Computed values

CrPt<sub>4</sub> in No. 2, (100) biaxial strain, ε<sub>∥</sub> = -3.6%, ε<sub>⊥</sub> = 0 / LDA / magnetic moment 0.00 Bohr magnetons per atom
Cr2Pd2AgAu3 in Fmmm / LDA / magnetic moment 1.04 Bohr magnetons per atom
HoLa<sub>2</sub>O<sub>4</sub>Cl in No. 123 / PBEsol / magnetic moment 0.50 Bohr magnetons per atom
FeCo3Pd in Imm2 / HISS / magnetic moment 1.85 Bohr magnetons per atom
NaAgMnTe2 in Cm, at 1.5 GPa / r²SCAN / magnetic moment 0.00 Bohr magnetons per atom
MnFe<sub>3</sub> in No. 51, +4.5% [100] uniaxial strain, lateral dimensions fixed / PBEsol / magnetic moment 1.86 Bohr magnetons per atom
Ti<sub>2</sub>CrCN<sub>2</sub> in No. 42, pressure: 8 GPa / N12-SX / magnetic moment 0.00 Bohr magnetons per atom
dicobalt boride (Co<sub>2</sub>B) in No. 140, [110] axis strained uniaxially by +0.5% / PBEsol / magnetic moment 0.60 Bohr magnetons per atom; vs observed: Co2B (I4/mcm): net moment = 0.54 μB/atom (at a low temperature, by magnetometry, on a single crystal)
FeSi-type chromium monogermanide, pressure: 9 GPa / LDA / magnetic moment 0.32 Bohr magnetons per atom
Fe<sub>2</sub>NiZnC in No. 123 / AM05 / magnetic moment 0.55 Bohr magnetons per atom
β-Mn2V2O7 in C2/m, -2.4% biaxial strain in the (001) plane / MN15 / magnetic moment 0.91 Bohr magnetons per atom
U<sub>2</sub>NiZnSn<sub>2</sub> in No. 187, +2% (0001) biaxial strain / vdW-DF-cx / magnetic moment 0.86 Bohr magnetons per atom